compound & space group & case & theory & remark & result & experiment \\
\hline
BaSr3Sn4O12 & P4/mmm & - & GGA-PBEsol & - & V/N 13.5 Å^3/atom & - \\
Ag2TiS3 & Cc & - & GGA-PBEsol & - & heat of formation -0.64 eV atom⁻¹ & - \\
RbCsHgTe & F-43m & - & GGA-PBEsol & - & m_e* 0.31 m₀ & - \\
Co3NiF4Br4 & Cm & - & r2SCAN+rVV10 & - & V/N 18.4 Å^3/atom & - \\
BaMg3SnN4 & Cm & - & r²SCAN & - & ⟨d_NN⟩ (Ba site, 2-fold coordination) 2.853 Å & - \\
Mg4Zn2S4TeSe & Cm & +1.5% shear strain between [001] and [010] & r²SCAN & without LO-TO splitting & maximum zone-center phonon frequency (no LO-TO splitting) 352 cm⁻¹ & - \\
CsClF6 & R-3 & - & r2SCAN+D3(BJ)-ATM & doubtful & m_e* 3.14 m₀ & - \\
La3NiAl5 & P-62m & - & r²SCAN & - & average DOS within approximately ±0.2 eV of the Fermi level 0.603 states/eV per atom & - \\
PtB2 (platinum diboride) & Pmmn & - & r²SCAN & - & theoretical energy gap 0.00 eV & - \\
LiCdAlS3 & Cm & - & DD-r2SCANH & - & theoretical E_g^dir 4.316 eV & - \\
In2Bi & P63/mmc & - & RPA@r2SCAN & - & heat of formation 0.01 eV atom⁻¹ & - \\
SrCuAgSiSSe3 & P1 & on the lattice of SrCuAgGeSSe3 & GGA-PBEsol & - & min. optical phonon freq. at Γ (imag. as negative) 24.28 cm⁻¹ & - \\
RbKZn2P2 & P-3m1 & - & HSE & - & cell parameter a 4.102 Å; cell parameter along the c axis 10.56 Å; volumetric mass density 3.424 g/cc; average nearest-neighbor distance ⟨d_NN⟩ 2.760 Å & - \\
SrAg2Ga & R-3m & +1.6% uniaxial strain along [1-100] & GGA-PBEsol & - & min. optical phonon freq. at Γ (imag. as negative) 45.54 cm⁻¹ & - \\
Mg2PN3 & Cmc21 & +2% biaxial strain in the (100) plane & mBJ & - & theoretical E_g^dir 5.854 eV & - \\
CuAsTe & P-3m1 & - & r²SCAN & - & min. optical phonon freq. at Γ (imag. as negative) 40.19 cm⁻¹ & - \\
HfTi4NbN6 & P4/mmm & - & HISS & - & average DOS within approximately ±0.4 eV of the Fermi level 0.329 states/eV per atom & - \\
NaLiPbGeS4 & I-4 & - & GGA-PBEsol & - & direction-averaged hole mass m_h (harmonic mean) 0.676 m₀; maximum phonon frequency at Γ (simulation cell) 413.5 cm⁻¹ & - \\
Sr4SiGeO8 & F222 & - & GGA-PBEsol & - & theoretical E_g^dir 3.777 eV & - \\
HgCN2 (mercury(II) cyanamide) & P21/c & +1.2% uniaxial strain along [001] & r2SCAN+rVV10 & - & V/N 15.1 Å^3/atom & unstrained HgCN2 (P21/c): volume = 15.25 Å³/atom (diffraction) \\
NaMgZnBO3Br2 & R3 & - & LDA+U & doubtful & direction-averaged hole mass m_h (harmonic mean) 2.879 m₀ & - \\
LaIr & R-3m & on the lattice of LaCo & MS-PBEl & - & theoretical energy gap 0.00 eV & - \\
NaLiCdTiO4 & I-4 & -3% biaxial strain in the (001) plane & r²SCAN & - & V/N 13.2 Å^3/atom & - \\
Sr2CaCu & P4mm & - & r²SCAN & - & volumetric mass density 3.139 g/cc; average nearest-neighbor distance ⟨d_NN⟩ 3.349 Å; cell parameter a 3.827 Å; cell parameter along the c axis 10.07 Å; ⟨d_NN⟩ (Cu site, 8-fold coordination) 3.218 Å & - \\
MoAgGa2 & P4/mmm & - & r²SCAN & doubtful & average electron speed at the Fermi level 4.312 10⁵ m/s & - \\
VGe2I6 & C2/m & - & r²SCAN & - & theoretical energy gap 1.65 eV & - \\
Ga2S3 (gallium(III) sulfide) & Imm2 & +1% biaxial strain in the (001) plane & GGA-PBEsol & - & min. optical phonon freq. at Γ (imag. as negative) 77.03 cm⁻¹ & - \\
ordered CdS0.25Se0.75 & Pm & -0.8% biaxial strain in the (001) plane & Stillinger-Weber (force field) & - & min. optical phonon freq. at Γ (imag. as negative) 76.54 cm⁻¹ & - \\
HfAgZn & P-6m2 & - & r²SCAN & - & V/N 17.4 Å^3/atom & - \\
RhPt & P4/mmm & - & SevenNet-0 (machine-learned potential) & - & min. optical phonon freq. at Γ (imag. as negative) 78.01 cm⁻¹ & - \\
LaZr5Al4 & P4/mmm & - & HISS & - & theoretical energy gap 0.00 eV & - \\
zinc-blende GaAs & F-43m & +4.5% shear strain between [001] and [110] & r²SCAN & without LO-TO splitting & maximum zone-center phonon frequency (no LO-TO splitting) 272 cm⁻¹ & unstrained GaAs (F-43m): highest zone-centre phonon = 269 cm⁻¹ (far-infrared ellipsometry) \\